Simulation summary

[r2SCAN+rVV10] BiTe in R-3m: energy of formation = 0.0 eV per atom [experiment: BiTe (P-3m1): formation enthalpy = -34 kJ/mol, or -0.1762 eV/atom (298 K, EMF of concentration cells)]
[r2SCAN+rVV10] HgIn2Te4 in P-42m, temperature: 300: lattice thermal conductivity along c at 300 K by the Boltzmann equation in r2SCAN = 1.42 W/(m K)
[r2SCAN] Bi2WO6 in Pca21: energy of formation = -1.8 eV per atom [experiment: formation enthalpy = -1441 kJ/mol (oxide-melt solution calorimetry)]
[r2SCAN] MgTiAs2O6 in P3m1: bulk modulus = 93 GPa
[r2SCAN+rVV10] InSn5Sb6 in P3m1: density = 6.83 g/cm³, energy above competing phases = 25 meV/atom, cohesive energy = 3.08 eV/atom, states at Fermi level = 0.26 per eV per atom
[r2SCAN+rVV10] chloromagnesite (MgCl2): density = 2.38 g/cm³, energy above competing phases = -1445 meV/atom, cohesive energy = 3.71 eV/atom [experiment: density = 2320 kg/m³ (hexagonal, 298 K), cohesive energy = 3.54 eV per atom (heats of formation)]
[r2SCAN] CaLuB3O7 in Cmm2: bulk modulus = 203 GPa
[r2SCAN, for the best-conducting or the mean polarisation] CsAu3 in R-3m (remark: above a zero of ε1 at 4.59 eV that is too damped to count): energy of the lowest plasmon for the best-conducting or the mean polarisation = 5.94 eV
[r2SCAN+rVV10] SiSe in Cmc21: density = 3.64 g/cm³, energy above competing phases = 47 meV/atom, cohesive energy = 4.09 eV/atom
[Boltzmann transport with scattering in proportion to the density of states (r2SCAN's bands fitted to HSE06's, with spin-orbit coupling)] Li2LaScCd2Sb4 in P-3m1, temperature: 300, bands: hse06: Seebeck coefficient without doping at 300 K, with scattering in proportion to the density of states = 148 μV/K
[HSE06] Pd3SnO8 in P2/m: computed least direct gap = 2.31 eV
[HSEsol] VWO4 in P2/c: largest atomic moment = 2.10 μB, magnetisation = 0.00 T, lead of parallel spins over the best other order = -75 meV per magnetic atom